{"formula": "Hg2Cd2Se3Te", "sg": "Pm", "case": "+1.5% biaxial strain in the (100) plane", "xc": "r²SCAN", "theoretical band gap [eV]": 0.00}
{"formula": "YWN3", "sg": "Pm", "xc": "GLLB-SC", "hole mass (harmonic mean over directions) [m_e]": 0.608}
{"formula": "RbCdSbCl6", "sg": "P312", "xc": "PBEsol", "remark": "doubtful", "mean electron mass [electron masses]": 1.09}
{"formula": "LaEu3Fe4C4", "sg": "I4mm", "xc": "PBEsol", "net moment [μB per atom]": 1.79}
{"formula": "Zn2SnPbSb4", "sg": "I-4", "case": "at 6 GPa", "xc": "HSE06", "remark": "doubtful", "theoretical smallest direct gap [eV]": 0.407}
{"formula": "InAl2BAs4", "sg": "P3m1", "xc": "PBEsol", "elastic constant C44 [GPa]": 29.91, "Poisson's ratio (Hill average)": 0.292, "Vickers hardness (empirical estimate) [GPa]": 5.297, "longitudinal speed of sound in a polycrystal [km/s]": 5.109, "transverse speed of sound in a polycrystal [km/s]": 2.770, "elastic Debye temperature [K]": 329.6}
{"formula": "Ca3GaN3", "sg": "P4/mmm", "xc": "PET-MAD-S 1.6 (machine-learned potential)", "energy of formation [eV per atom]": -0.90}
{"formula": "KNa2POS3", "sg": "Cm", "case": "+4.5% biaxial strain in the (001) plane", "xc": "r²SCAN", "remark": "without LO-TO splitting", "top optical phonon [cm⁻¹]": 1024}
{"formula": "SnSiC", "sg": "P-3m1", "xc": "PET-OMat-S (machine-learned potential)", "volume [Å³ per atom]": 18.2}
{"formula": "Al2In3Ga3N8", "sg": "P3m1", "xc": "HSE06", "theoretical smallest direct gap [eV]": 1.352}
{"formula": "Ti2Se3", "sg": "R-3c", "xc": "PBEsol", "lowest optical phonon at the zone centre (negative if imaginary) [cm⁻¹]": 85.72}
{"formula": "MgLa2HfO6", "sg": "R-3", "xc": "r²SCAN", "energy of formation [eV per atom]": -3.62}
{"formula": "Cd3Hg2Se5", "sg": "I-4m2", "case": "+2% uniaxial strain along [100]", "xc": "r²SCAN", "energy relative to the unstrained cell [meV/atom]": 1.481, "uniaxial stress, positive in tension [GPa]": 0.815}
{"formula": "Fr2CdH4", "sg": "I4/mmm", "case": "+1.8% shear strain between [001] and [110]", "xc": "r²SCAN", "energy relative to the unstrained cell [meV/atom]": 0.114, "shear stress [GPa]": 0.106}
{"formula": "Rb4Sn3GeSb2Bi2", "sg": "Cm", "xc": "r²SCAN", "volume [Å³ per atom]": 38.9}
{"formula": "B2PAs", "sg": "P-4m2", "case": "at 12 GPa", "xc": "GFN1-xTB (tight binding)", "volume [Å³ per atom]": 11.7}
{"formula": "Au3AgNi2", "sg": "P4/mmm", "xc": "MACE-MPA-0 (machine-learned potential)", "remark": "without LO-TO splitting", "top optical phonon [cm⁻¹]": 184}
{"formula": "RbCsPb2As2", "sg": "C2/m", "xc": "HSE06", "remark": "without LO-TO splitting", "top optical phonon [cm⁻¹]": 181}
{"formula": "CsNaPH", "sg": "P3m1", "case": "at 3 GPa", "xc": "SG4", "theoretical smallest direct gap [eV]": 1.923}
{"formula": "Pt2CuIn", "sg": "I4/mmm", "xc": "HISS+SOC", "theoretical band gap [eV]": 0.00}
{"formula": "AgAlTe2", "sg": "Pmn21", "case": "-0.8% biaxial strain in the (100) plane", "xc": "HSE06", "volume [Å³ per atom]": 30.8, "observed": "unstrained AgAlTe2 (I-42d): volume 29.31 Å³/atom (diffraction)"}
{"formula": "MgPb2SSe2", "sg": "P-3m1", "xc": "WC", "mean electron mass [electron masses]": 0.24}
{"formula": "Ca2SnO4", "sg": "Pbam", "xc": "PBEsol", "remark": "without LO-TO splitting", "top optical phonon [cm⁻¹]": 600}
{"formula": "chalcopyrite GaAlN2", "xc": "HSE06", "theoretical smallest direct gap [eV]": 4.239}